Simulation summary

## RbHgF (P4/nmm, #129)
PET-MAD-S 1.6 (machine-learned potential) results
volume: 26.3 Å³ per atom

## NiZnAl4 (I41/amd, #141)
SevenNet-0 (machine-learned potential) results
volume: 16.7 Å³ per atom

## zinc blende CdSe
PET-OMAD-S+D3(BJ) (machine-learned potential) results
volume: 27.3 Å³ per atom
observed: CdSe (P63mc): volume 28.05 Å³/atom (diffraction)

## LiCuS (F-43m)
HSE06 results
volume: 14.3 Å³ per atom

## GaAlP2 (P-4m2)
GFN1-xTB (tight binding) results
volume: 21.9 Å³ per atom

## CdHgSeTe (P3m1, #156)
SCAN+rVV10 results
volume: 31.4 Å³ per atom

## WO3 (P21/c, #14)
r²SCAN results
volume: 13.4 Å³ per atom
observed: WO3 (P4/nmm): volume 13.83 Å³/atom (diffraction)

## RuSi (Pnma, #62)
LDA results
volume: 13.1 Å³ per atom

## Ti4AgAl3 (Pmmm, #47)
HSE06 results
volume: 16.2 Å³ per atom

## In4GaPAs4 (Imm2)
HISS results
volume: 26.2 Å³ per atom

## BaAl2SiSe6 (P1)
PBEsol results
volume: 25.7 Å³ per atom

## Rb2LaYO4 (P2/m, #10)
CAM-B3LYP results
volume: 18.6 Å³ per atom

## Cd4SnS5 (I4/mmm), at 0.5 GPa
PET-OMAD-S (machine-learned potential) results
volume: 20.3 Å³ per atom

## PdAg3 (P63/mmc, #194)
EAM (force field) results
volume: 16.5 Å³ per atom

## Mg3N2 (P63/mmc), -2.25% biaxial strain in the (0001) plane
HSE06 results
volume: 12.0 Å³ per atom

## CsRbLiSb (P21/m, #11)
PBEsol results
volume: 39.7 Å³ per atom